{"compound": "cubic CoO", "space_group": "#225", "method": "r2SCAN+U", "remark": "without LO-TO splitting", "highest Γ-point phonon frequency [cm-1]": 371, "experiment": "highest zone-centre phonon = 335.7 cm⁻¹ (rocksalt, paramagnetic, single crystal, 295 K, infrared reflectivity)"}
{"compound": "zero-dimensional perovskite PbCs₄Br₆", "space_group": "#167", "method": "HSE06 hybrid DFT", "remark": "without LO-TO splitting", "highest Γ-point phonon frequency [cm-1]": 120, "experiment": "PbCs4Br6 (R-3c): highest zone-centre phonon = 126 cm⁻¹ (film, Raman spectroscopy)"}
{"compound": "rutile MnF2", "space_group": "P42/mnm", "method": "HSE06 hybrid DFT", "remark": "without LO-TO splitting", "highest Γ-point phonon frequency [cm-1]": 471, "experiment": "highest zone-centre phonon = 480.5 cm⁻¹ (rutile, antiferromagnetic, 5 K, Raman scattering)"}
{"compound": "InTe", "space_group": "Fm-3m", "method": "HSEsol", "remark": "without LO-TO splitting", "highest Γ-point phonon frequency [cm-1]": 86}